{"formula": "Al₂Ti", "case": "film with its surfaces parallel to the (010) planes, thickness: approx. 12 Å", "xc": "r2SCAN+rVV10", "computed electronic band gap [eV]": 0.0}
{"formula": "diamond cubic Si", "sg": "Fd-3m", "xc": "DFT-r2SCAN", "V/N [Å3/atom]": 20, "expt.": "volume = 20.02 Å³/atom (298 K, diffraction)"}
{"formula": "stishovite (SiO2)", "sg": "P42/mnm", "case": "Ag substituting for Si, 1 in 8", "xc": "DFT-PBE", "remark": "doubtful", "total spin moment per cell [μ_B]": 0.500, "largest single-site spin moment (m_max) [μ_B]": 0.192}
{"formula": "LaCo2Ge", "sg": "R-3m", "case": "(11-20) surface, 8.1 Å film", "xc": "DFT-PBE", "WF [eV]": 3.5}
{"formula": "Rh2O3(II)-type In₂O₃", "case": "(010) slab, 5.6 Å thick", "xc": "DFT-PBE", "average nearest-neighbor distance [Å]": 2.105, "slab thickness between the outermost nuclei [Å]": 4.844, "minimum interatomic distance [Å]": 2.029}
{"formula": "SSe₃Sr₄", "sg": "Pm-3m", "xc": "SevenNet-l3i5+D3(BJ) (machine-learned potential)", "v_t (polycrystal) [km s⁻¹]": 2.339, "Debye temperature from elastic constants [K]": 251.8}
{"formula": "hcp Ag", "xc": "DFT-PBEsol", "average DOS within approximately ±0.4 eV of the Fermi level [states/eV per atom]": 0.290}
{"formula": "HfN₂Zr", "sg": "P-6m2", "case": "N-site C (next to 6 Hf), with 16.7% carbon", "xc": "rSCAN", "average DOS within approximately ±0.4 eV of the Fermi level [states/eV per atom]": 0.248}
{"formula": "CrO₄Ti", "sg": "Pmn2₁", "case": "(100) slab, 8.7 Å thick", "xc": "WC", "largest single-site spin moment (m_max) [μ_B]": 2.374}
{"formula": "Al₆BGaP₈", "sg": "P-42m", "case": "neutral vacancy on the P sublattice (next to 3 Al and 1 Ga), cell size N_atoms = 32", "xc": "DFT (LDA)", "remark": "doubtful", "total spin moment per cell [μ_B]": 0.347, "largest single-site spin moment (m_max) [μ_B]": 0.132}
{"formula": "BiF₄Na", "sg": "R-3m", "case": "(11-20) slab, 6.2 Å thick", "xc": "DFT-PBE", "E_vac − E_CBM [eV]": 2.7}
{"formula": "MoO₁₂W₃", "sg": "P4", "case": "O-site F (site 6 of 6), sublattice concentration 1/24", "xc": "DFT-PBE", "computed largest spacing between adjacent energy levels near the Fermi level [eV]": 0.313, "computed energy separation between the highest filled and lowest empty states [eV]": 0.000}
{"formula": "BLaNNi", "sg": "P4/nmm", "case": "Ni-site Zn, sublattice concentration 1/8", "xc": "DFT-r2SCAN", "average DOS within approximately ±0.4 eV of the Fermi level [states/eV per atom]": 0.411}
{"formula": "Lu2Se3", "sg": "Immm", "case": "(010) surface, 5.5 Å film", "xc": "PBE0@PBE", "valence band maximum below the vacuum level [eV]": 6.7}
{"formula": "Cr3Se4", "sg": "C2/m", "case": "(001) surface, 16.8 Å film", "xc": "DFT-PBEsol", "net magnetization [μ_B/atom]": 1.4}
{"formula": "GeNiPdSi", "sg": "Pmn2₁", "case": "(100) slab, 7.0 Å thick", "xc": "PW91", "remark": "doubtful: it includes the strain energy of another functional's geometry", "surface energy γ [J m⁻²]": 1.3}
{"formula": "BNi₂", "sg": "I4/mcm", "case": "(101) slab, 8.1 Å thick", "xc": "DFT-PBEsol", "WF [eV]": 5.0}
{"formula": "MoS₂Se₂Sn", "sg": "Pm", "case": "two-dimensional structure, 1L nanosheet", "xc": "PBE+D3(BJ)", "cleavage energy E_cl [J m⁻²]": 0.5}
{"formula": "Al₆Co₇Ti", "sg": "P4/mmm", "xc": "DFT-PBE", "cell length a [Å]": 2.887, "c-axis lattice parameter [Å]": 19.89}
{"formula": "WMoGe2Si2", "sg": "Amm2", "xc": "optB88-vdW", "average DOS within approximately ±0.4 eV of the Fermi level [states/eV per atom]": 0.204}
{"formula": "La₃Sc", "sg": "Imm2", "case": "(100) slab, 5.4 Å thick", "xc": "AM05", "average DOS within approximately ±0.2 eV of the Fermi level [states/eV per atom]": 1.750}
{"formula": "TiTaRu2", "sg": "Fm-3m", "case": "(110) surface, 4.4 Å film", "xc": "SevenNet-l3i5 (machine-learned potential)", "surface energy γ [J m⁻²]": 1.9}
{"formula": "Ti", "case": "(11-20) film, about 7 Å thick, with Al for the outermost Ti", "xc": "DFT-PBEsol", "WF [eV]": 4.3}
{"formula": "AuS", "case": "film with its surfaces parallel to the (10-10) planes, approximately 10 Å thick, with Te on the outermost S sites", "xc": "DFT-r2SCAN", "average DOS within approximately ±0.2 eV of the Fermi level [states/eV per atom]": 0.846}
{"formula": "MoO₉ReW", "sg": "P3m1", "xc": "DFT-r2SCAN", "theoretical density [g/cm^3]": 6.207, "average nearest-neighbor distance [Å]": 1.875, "cell length a [Å]": 5.360, "c-axis lattice parameter [Å]": 6.558, "average distance from W to its 6 nearest neighbors [Å]": 1.906, "average distance from Mo to its 6 nearest neighbors [Å]": 1.903}
{"formula": "O₄TiZr", "sg": "P2/c", "case": "(001) slab, 12.7 Å thick", "xc": "DFT-PBEsol", "average nearest-neighbor distance [Å]": 1.931, "slab thickness between the outermost nuclei [Å]": 11.17, "minimum interatomic distance [Å]": 1.793}
{"formula": "NaNbO3", "sg": "R3c", "xc": "DFT (LDA)", "remark": "doubtful", "computed electronic band gap [eV]": 2.7, "expt.": "NaNbO3 (orthorhombic perovskite, Pbcm): band gap = 3.45 eV"}
{"formula": "fluorite-type CoSi₂", "case": "(111) slab, 15.5 Å thick", "xc": "DFT-r2SCAN", "average DOS within approximately ±0.2 eV of the Fermi level [states/eV per atom]": 0.436}
{"formula": "In3GaSe4", "sg": "P3m1", "xc": "PBE+D3(BJ)", "cell length a [Å]": 3.960, "c-axis lattice parameter [Å]": 16.71}
{"formula": "CdPbTe₂", "sg": "R-3m", "case": "(11-20) slab, 6.7 Å thick", "xc": "DFT-PBEsol", "remark": "doubtful: the gap is so narrow that the bands may be crossed or inverted", "computed electronic band gap [eV]": 0.1}
{"formula": "vacancy-ordered double perovskite Cl₆Cs₂W", "sg": "Fm-3m", "case": "(111) slab, 12.2 Å thick", "xc": "DFT-PBE", "remark": "doubtful: the average over energy may be far from the value at the Fermi level itself, and can even change the other way", "average DOS within approximately ±0.2 eV of the Fermi level [states/eV per atom]": 1.524}
{"formula": "rutile GeO₂", "sg": "P4₂/mnm", "case": "(100) slab, 8.9 Å thick", "xc": "DFT-PBEsol", "average nearest-neighbor distance [Å]": 1.854, "slab thickness between the outermost nuclei [Å]": 8.594, "minimum interatomic distance [Å]": 1.823}